Computed values

[PBE+D4] Ga2TeSe (space group P3m1), +1.6% uniaxial strain along [11-20] (remark: doubtful: the gap is so narrow that the bands may be crossed or inverted): theoretical electronic band gap = 0.10 eV; vs observed: GaTe0.5Se0.5 (alloy, monoclinic, C2/m): band gap 1.8 eV (nanostructure, photoluminescence)
[AM05] RuAl2Co (space group Fm-3m) (remark: doubtful): average DOS within approximately ±0.2 eV of the Fermi level = 0.528 states/eV per atom